{"formula": "TiCu4S4", "sg": "R3m", "case": "no spin", "xc": "r2SCAN+rVV10", "average volume per atom [Å^3/atom]": 17.6}
{"formula": "Bi5MgLa3", "sg": "P63/mcm", "xc": "r2SCAN+rVV10", "average volume per atom [Å^3/atom]": 30.2}
{"formula": "MnMoN2", "sg": "Pbcm", "xc": "r2SCAN meta-GGA", "average volume per atom [Å^3/atom]": 10.1}
{"formula": "Rb2SiOS2", "sg": "C2/m", "xc": "HSEsol", "average volume per atom [Å^3/atom]": 26.9}
{"formula": "V2FeAg2RbO8", "sg": "P-3", "xc": "r2SCAN+U", "average volume per atom [Å^3/atom]": 13.7}
{"formula": "ReNbSi", "sg": "P-62m", "xc": "DFT (PBE)", "average volume per atom [Å^3/atom]": 15.0}
{"formula": "Sn2Pt2Ce", "sg": "P4/nmm", "experiment": "volume 21.79 Å³/atom (diffraction)", "xc": "r2SCAN meta-GGA", "average volume per atom [Å^3/atom]": 22.5}
{"formula": "GaMgNaF6", "sg": "R3", "xc": "r2SCAN+U", "average volume per atom [Å^3/atom]": 12.1}